First-principles data

[SCAN] CdZn3S2Se2 (P3m1, no. 156): calculated bandgap energy = 1.62 eV
[DFT-PBEsol] HfZrO4 (P-4m2, no. 115), uniaxial strain ∥ [001]: +1%: CBM effective mass = 0.85 mₑ
[r²SCAN+D4] Cu2TeBr2 (Pmmm, no. 47): electronic density of states near the Fermi level (within about 0.2 eV) = 0.719 states/eV per atom
[DFT-r2SCAN] SiGe (P63/mmc, no. 194): average volume per atom = 17.8 Å³/atom
[DFT-PBE] PrFeGa3 (P4/mmm): length of lattice vector a = 6.554 angstrom, c-axis lattice parameter = 6.511 angstrom
[EAM (force field)] Fe2PtNi5 (Pmmm): VRH shear modulus G = 63.23 GPa, VRH Young's modulus = 169.3 GPa
[PET-OMat-S+D3(BJ) (machine-learned potential)] SnGeSiN4 (Pm, no. 6), uniaxial strain ∥ [100]: +0.5%: total energy per atom referenced to zero strain = 0.313 meV per atom, uniaxial stress σ (positive in tension) = 0.141 GPa
[DFT-PBEsol] L12 Pd3Sn (Pm-3m, no. 221), uniaxial strain ∥ [111]: -0.5%: length of lattice vector a = 3.973 angstrom, ρ_calc = 11.59 g cm⁻³, mean nearest-neighbour (NN) spacing = 2.803 angstrom, shortest Pd–neighbor distance in the first coordination shell = 2.803 angstrom, distance from palladium to the furthest atom in its first coordination sphere = 2.816 angstrom, strain averaged over the two transverse directions = 0.152 % [experiment: unstrained Pd3Sn (cubic (fcc), Pm-3m): a = 3.97 Å]
[rev-vdW-DF2] HfTeSe (P3m1, no. 156): E_f = -1.08 eV/atom
[DFT-PBEsol] Li2CdSnS4 (Pmn21, no. 31), under biaxial strain of +2.4% in the (001) plane: average volume per atom = 23.0 Å³/atom [experiment: unstrained Li2CdSnS4 (Pmn21): volume = 22.48 Å³/atom (296 K, diffraction)]
[DFT (LDA)] cubic SrTiO3 (Pm-3m) (remark: without LO-TO splitting): highest-frequency Γ mode without LO–TO splitting = 559 1/cm [experiment: highest zone-centre phonon = 546 cm⁻¹ (cubic perovskite, earlier experimental reports)]
[PW91] BiTe (Fm-3m), +1% biaxial strain in the (110) plane: electronic density of states near the Fermi level (within about 0.2 eV) = 0.838 states/eV per atom
[PET-OMAD-S+D3(BJ) (machine-learned potential)] Cs2HgS (Fm-3m, no. 225): B0 = 23 GPa
[DFT-PBEsol] In3AlGaAs5 (Cm), +1% uniaxial strain along [010]: total energy per atom referenced to zero strain = 0.664 meV per atom, uniaxial stress σ (positive in tension) = 0.819 GPa
[MACE-MPA-0 (machine-learned potential)] Ga2Sb2Se3Te3 (C2/m, no. 12): lowest optical phonon frequency at Γ (imaginary shown as negative) = -104.0 1/cm
[DFT-PBE] NiRu3Si8 (Pm-3m, no. 221), keeping the Co3NiSi8 lattice: electronic density of states near the Fermi level (within about 0.4 eV) = 0.389 states/eV per atom